{"formula": "AlCo2W", "sg": "Fm-3m", "xc": "PBEsol", "largest atomic spin magnetic moment [μB]": 0.832}
{"formula": "Mn2As2O7", "sg": "C2/m", "case": "spins ferromagnetic", "xc": "rSCAN", "largest atomic spin magnetic moment [μB]": 4.560}
{"formula": "NiPtCo2", "sg": "Amm2", "case": "(100)-plane biaxial strain: -4.5%", "xc": "PBEsol", "largest atomic spin magnetic moment [μB]": 1.796, "energy relative to the unstrained structure [meV per atom]": 82.41}
{"formula": "Ca2Cu2Cr2TeS5", "sg": "Pm", "xc": "PBEsol+SOC", "largest atomic spin magnetic moment [μB]": 2.950, "largest orbital moment magnitude on any atom [μB]": 0.017}
{"formula": "rhombohedral ErOF", "case": "(0001)-plane biaxial strain: -1%", "xc": "PBEsol", "largest atomic spin magnetic moment [μB]": 2.869, "energy relative to the unstrained structure [meV per atom]": 2.236, "mean biaxial stress (tension positive) [GPa]": -2.516}
{"formula": "V2Ni2O7", "sg": "C2/c", "xc": "r2SCAN", "remark": "not the ground state", "largest atomic spin magnetic moment [μB]": 1.636}
{"formula": "Eu2H3F", "sg": "P-3m1", "xc": "PBEsol+U", "largest atomic spin magnetic moment [μB]": 6.730}
{"formula": "gamma-MnS", "xc": "mBEEF", "remark": "not the ground state", "largest atomic spin magnetic moment [μB]": 4.501, "lab value": "ordered moment = 5 μB (wurtzite, for Mn)"}
{"formula": "MnCa2O3", "sg": "Immm", "case": "under uniaxial strain of +3.6% in the [010] direction", "xc": "r2SCAN+rVV10", "largest atomic spin magnetic moment [μB]": 4.495}
{"formula": "GaCrB2O6", "sg": "R-3", "case": "under uniaxial strain of +1.5% in the [0001] direction", "xc": "rSCAN", "largest atomic spin magnetic moment [μB]": 2.743}
{"formula": "MnSO4", "sg": "Cmcm", "xc": "mBJ", "largest atomic spin magnetic moment [μB]": 4.628, "lab value": "ordered moment = 4.8 μB (for Mn, 4.2 K, neutron powder diffraction)"}
{"formula": "VPbO3", "sg": "P21/m", "xc": "B1WC", "largest atomic spin magnetic moment [μB]": 1.006}
{"formula": "CrSrF4", "sg": "I4/mcm", "case": "(101)-layered antiferromagnetic order", "xc": "r2SCAN", "largest atomic spin magnetic moment [μB]": 3.729, "energy relative to the FM-initialized state [meV per Cr atom]": 1.33}
{"formula": "FeLaSrBaO6", "sg": "F-43m", "xc": "PBEsol+SOC", "remark": "not the ground state", "largest atomic spin magnetic moment [μB]": 2.385, "largest orbital moment magnitude on any atom [μB]": 0.006}
{"formula": "PtErO2", "sg": "R-3m", "case": "in the unit cell of ErNiO2", "xc": "TM", "largest atomic spin magnetic moment [μB]": 2.866}
{"formula": "PuRb2O2Cl4", "sg": "C2/m", "case": "(001)-plane biaxial strain: +2.4%", "xc": "PBEsol", "largest atomic spin magnetic moment [μB]": 1.627, "energy relative to the unstrained structure [meV per atom]": 2.095, "mean biaxial stress (tension positive) [GPa]": 0.502}
{"formula": "MnCrF5", "sg": "C2/c", "xc": "r2SCAN", "largest atomic spin magnetic moment [μB]": 4.598}
{"formula": "TiCoNiAl", "sg": "F-43m", "xc": "HISS", "remark": "doubtful", "largest atomic spin magnetic moment [μB]": 1.673}
{"formula": "GaMn2VO6", "sg": "R3", "case": "(0001)-plane biaxial strain: +1.6%, cell clamped out of plane", "xc": "HSE06", "largest atomic spin magnetic moment [μB]": 4.271}
{"formula": "H6NiO3F3", "sg": "R3m", "xc": "PBEsol", "remark": "doubtful", "largest atomic spin magnetic moment [μB]": 0.779}
{"formula": "VF4", "sg": "P21/c", "case": "magnetic ordering: ferromagnetic", "xc": "TPSSh", "largest atomic spin magnetic moment [μB]": 0.987}
{"formula": "MnKRbF6", "sg": "F-43m", "case": "up-up-down-down spin configuration", "xc": "WC", "largest atomic spin magnetic moment [μB]": 2.374, "energy relative to the ferromagnetically initialized state [meV per Mn atom]": -0.678}
{"formula": "Hf2TiO5", "sg": "Cmc21", "case": "at 8 GPa", "xc": "PBEsol+U", "remark": "doubtful: the cells may differ in a second way, such as a distortion that only some of them made, so their differences needn't come from the stated change", "largest atomic spin magnetic moment [μB]": 1.548}
{"formula": "Mg2Mn2S3Te", "sg": "Cm", "case": "spins 120° spiral", "xc": "LDA", "largest atomic spin magnetic moment [μB]": 4.261, "energy relative to the ferromagnetically initialized state [meV per Mn atom]": -272.2}
{"formula": "FeRbF6", "sg": "R-3m", "case": "moments aligned ↑↑↓", "xc": "r2SCAN", "largest atomic spin magnetic moment [μB]": 2.466, "relative energy ΔE (FM start = 0) [meV per Fe atom]": -0.649}
{"formula": "wolframite WNiO4", "case": "(010)-plane biaxial strain: +2%", "xc": "WC", "largest atomic spin magnetic moment [μB]": 1.557, "lab value": "WNiO4 (P2/c): ordered moment = 2.25 μB (for Ni, by neutron diffraction, on a single crystal)"}
{"formula": "CuLaF6", "sg": "R-3", "xc": "WC", "largest atomic spin magnetic moment [μB]": 0.000}
{"formula": "NpSi2", "sg": "C2/c", "case": "+1.5% biaxial strain in the (001) plane", "xc": "PBEsol", "remark": "doubtful: the result may have an error that comes from the set-up or the analysis", "largest atomic spin magnetic moment [μB]": 3.369}
{"formula": "Fe2P2O7", "sg": "C2/m", "case": "under uniaxial strain of -0.5% in the [010] direction", "xc": "TPSS", "largest atomic spin magnetic moment [μB]": 3.624}
{"formula": "Pt7Co", "sg": "Fm-3m", "xc": "r2SCAN", "largest atomic spin magnetic moment [μB]": 2.363, "orbital contribution to the magnetic moment of the most magnetic element [μB]": 0.043, "ν (Hill average)": 0.361, "polycrystalline longitudinal sound velocity [km s⁻¹]": 4.277, "polycrystalline transverse sound velocity [km s⁻¹]": 1.994, "elastic Debye temperature θD [K]": 271.3}
{"formula": "ReRb2Cl6", "sg": "Fm-3m", "case": "in the unit cell of K2ReCl6", "xc": "LDA", "largest atomic spin magnetic moment [μB]": 1.663}
{"formula": "FeCaSrN2", "sg": "C2/m", "case": "under uniaxial strain of -2.25% in the [100] direction", "xc": "AK13", "largest atomic spin magnetic moment [μB]": 3.048}